Simulation summary

| Compound | Space group | System | Functional | Remark | Result | measured |
|---|---|---|---|---|---|---|
| tetragonal LaC2 | I4/mmm | - | DFT (PBE) | - | DOS near EF (about ±0.2 eV) 0.345 states/eV per atom; average Fermi velocity 7.210 10⁵ m/s | - |
| ordered Sn0.5Ge0.5S | Cm, #8 | (010) face, 5.9 Å film | DFT-LDA | - | ionization potential (IP) 4.5 eV | - |
| CdAl4 | R-3m | (10-11) surface, 7.5 Å film | SevenNet-0 (machine-learned potential) | - | surface formation energy 0.5 J/m2 | - |
| beta-tin Si | - | In substitutional (In_Si), 6.25% In | PBE+D2 | doubtful: it relaxed to a cell whose proportions differ from the given one's by over 8% | DOS near EF (about ±0.4 eV) 0.285 states/eV per atom | - |
| Ga3NAs2 | Cm, #8 | - | DFT (PBE) | - | average bond length from N to its 4 closest atoms 2.099 Å | - |
| orthorhombic tridymite (SiO2) | C222_1, #20 | - | HSE06 hybrid DFT | - | calculated energy band gap 7.3 eV | SiO2 (phase not stated): band gap = 9.0 eV (300 K) |
| Fe2P-type Ni2P | - | (10-10) face, 15.1 Å film | r2SCAN meta-GGA | doubtful: it includes the strain energy of another functional's geometry | surface formation energy 1.3 J/m2 | - |
| In2Te5 | I4/m | - | SevenNet-l3i5 (machine-learned potential) | - | volume per atom 38 Å³/atom | In2Te5 (C2/c): volume = 35.19 Å³/atom (diffraction) |
| sinoite (Si2N2O) | - | - | DFT (PBEsol) | - | a 8.925 Å; lattice parameter b 5.520 Å; c lattice constant 4.867 Å; ρ 2.775 g/cc; average nearest-neighbor distance 1.670 Å; separation of the closest pair of atoms 1.633 Å | a = 8.872, b = 5.492, c = 4.849 Å (diffraction, on the paper's own axes), density = 2.8 g/cm³ (theoretical (fully dense) density) |
| AgW | Pm-3m, #221 | - | r2SCAN meta-GGA | - | DOS near EF (about ±0.4 eV) 0.994 states/eV per atom | - |
| ordered Mo0.5W0.5Se2 | P-6m2, #187 | neutral H interstitial defect (H_i), 24-atom cell, from the pure elements | vdW-DF | doubtful: it includes the strain energy of another functional's geometry | formation energy E_f 1.2 eV | - |
| Zn2BiNbN4 | Pm, #6 | Pb on the Bi site (Pb_Bi), under -0.75% of biaxial strain in the (010) plane (on the ordered crystal's own axes), 1 in 4 | DFT (PBE) | doubtful: it includes the strain energy of another functional's geometry | substitutional energy 0.5 eV | - |
| MoGe2 | Pnma | Si substituting for Ge (10-fold site), 12.5% Si | DFT-LDA | - | DOS near EF (about ±0.4 eV) 0.137 states/eV per atom | - |
| NbV | Cmmm, #65 | (010) face, 18.6 Å film | PW91 | - | DOS near EF (about ±0.2 eV) 1.503 states/eV per atom | - |
| Co2GaAs | P21 | (100) surface, 9.3 Å film | DFT (PBE) | - | average nearest-neighbor distance 2.324 Å; vertical distance between the film's topmost and bottommost nuclei 8.752 Å; separation of the closest pair of atoms 2.255 Å | - |
| CdSb | Pbca | (001) surface, 8.5 Å film | DFT (PBEsol) | - | ionization potential (IP) 4.5 eV | - |
| famatinite-type Cu3SbSe4 | - | (100) face, 11.3 Å film | WC | doubtful: it includes the strain energy of another functional's geometry | surface formation energy 0.8 J/m2 | - |
| Al2PAs | R3m | - | RPBE | - | directional harmonic mean hole mass ⟨1/mh*⟩⁻¹ 0.294 m_0 | - |
| Hf3Zr2S3Se7 | P3m1 | - | r2SCAN+D3(BJ) | - | a 3.727 Å; c lattice constant 30.50 Å | - |
| TaSnTe4 | P2/m | - | PET-OMAD-S (machine-learned potential) | doubtful: it includes the strain energy of another functional's geometry | formation energy per atom -0.2 eV per atom | - |
| CoTi | Pm-3m, #221 | (110) face, 16.6 Å film | DFT (PBEsol) | - | average nearest-neighbor distance 2.493 Å; vertical distance between the film's topmost and bottommost nuclei 14.67 Å; separation of the closest pair of atoms 2.346 Å | - |
| Zr5Al2C3 | C2/m, #12 | Hf on the Zr site (Hf_Zr) (site 3 of 3), 1 in 15 | DFT (PBEsol) | - | substitutional energy 0.0 eV | - |
| Sc2GaN3 | P-3m1, #164 | (10-10) face, 10.9 Å film | HSE06 hybrid DFT | - | electron affinity (EA) 2.9 eV | - |
| CaHfPt2 | Amm2, #38 | (010) face, 5.1 Å film | DFT-LDA | - | DOS near EF (about ±0.2 eV) 0.618 states/eV per atom | - |